zinc phosphorus trisulfide (C2/m)
functional: r2SCAN meta-GGA
lattice parameter along the a axis: 5.973 Å
b-axis length: 10.345 Å
unit-cell angle β: 106.32 degrees
measured: a = 5.958, b = 10.325, c = 6.765 Å (monoclinic layered, single crystal, single-crystal XRD, on the paper's own axes)

Tl4CdI6 (P4/mnc), on the r2SCAN+rVV10 structure
functional: LC-ωPBE
calculated band gap: 6.76 eV
measured: band gap 2.8 eV (direct)

orthoferrite SmFeO3 (Pnma)
functional: GGA-PBE
remark: in its own antiferromagnetic order; 4f moments left out
magnetic moment: 0.00 Bohr magnetons per atom
measured: saturation moment per atom 0.0082 μB (orthoferrite, in a saturating field, weak ferromagnetic moment of canted antiferromagnet)

gold monoiodide (P4_2/ncm)
functional: GGA-PBEsol
lattice parameter along the a axis: 4.205 Å
unit cell dimension c: 14.177 Å
measured: a = 4.35, c = 13.73 Å (tetragonal, powder)

lead sesquioxide (P2_1/c), r2SCAN-optimized structure
functional: PBEsol with ACBN0's U's
calculated band gap: 1.61 eV

Co2Al5 (P6_3/mmc)
functional: rVV10
lattice parameter along the a axis: 7.683 Å
unit cell dimension c: 7.610 Å
measured: a = 7.68, c = 7.61 Å (D8_11 type)

alpha-KLuW
functional: B3LYP
remark: the highest of several in any direction
longitudinal optical phonon frequency at the Γ point: 943 cm⁻¹

lithium perchlorate (Pnma)
functional: vdW-DF-cx
ΔH_f: -0.64 eV/atom
measured: formation enthalpy -381 kJ/mol (298.15 K)

titanic chloride (P2_1/c)
functional: PET-OMat (a learned potential that was trained on PBE), at its own relaxed structure and not DFT's
ΔH_f: -1.59 eV/atom

Ag5SbS4 (Cmc2_1), r2SCAN-optimized structure
functional: PBE0
calculated lowest direct bandgap: 2.21 eV
measured: band gap 1.6 eV (stephanite)

rutile NiF2 (P42/mnm)
functional: PBE+D3
remark: D3 may have made this false
calculated band gap: 1.36 eV
measured: band gap 9.0 eV

MoPt2-type VPt2 (Immm)
functional: AM05
ΔH_f: -0.57 eV/atom
measured: formation enthalpy -111.6 kJ/mol, or -0.3856 eV/atom (direct synthesis calorimetry at 1473 K)

sillenite Bi12TiO20, r2SCAN-optimized structure
functional: G₀W₀@HSE06
calculated lowest direct bandgap: 4.45 eV

Zr3Al (Pm-3m)
functional: SCAN
rigidity modulus μ of the isotropic aggregate: 56.9 GPa
tensile modulus (isotropic): 144 GPa
isotropic Poisson's ratio: 0.263
single-crystal elastic constant C11: 151 GPa
single-crystal elastic constant C12: 75.9 GPa
single-crystal elastic constant C13: 75.9 GPa
measured: Young's modulus 135 GPa (L1_2)

Co2TiSi (Fm-3m)
functional: PBE+D3
magnetic moment: 0.50 Bohr magnetons per atom
measured: saturation moment per atom 0.49 μB (L2_1 Heusler, 5 K, SQUID magnetometry)

Na2Ti3O7 (P21/m)
functional: GGA-PBEsol
volume per atom: 12.0 Å³/atom
measured: volume 12.16 Å³/atom (diffraction)